- In2Ga3N5 [I-4m2]: r2SCAN0 calculated minimum direct energy gap 2.541 eV; vs expt.: In2Ga3N5 (alloy, P63mc): band gap 2.05 eV (film, optical transmission)
- Na2InScSeS3 [Pm]: PBE0 calculated minimum direct energy gap 2.985 eV
- tetragonal Sc2GaAlN4 [I-4], +2.4% biaxial strain in the (001) plane, other dimensions held: PBEsol calculated minimum direct energy gap 2.879 eV
- rhombohedral SrB2SiO6 [R-3]: HSE06 calculated minimum direct energy gap 7.747 eV